HfRh3B (Pm-3m), neutral B vacancy, 35-atom cell, from the pure elements
functional: r2SCAN+rVV10
formation enthalpy: -0.1 eV

CuRbO (I4/mmm, No. 139)
functional: DFT-r2SCAN
a-axis length: 9.476 angstrom
c: 5.822 angstrom
measured: a = 9.541, c = 5.812 Å (diffraction)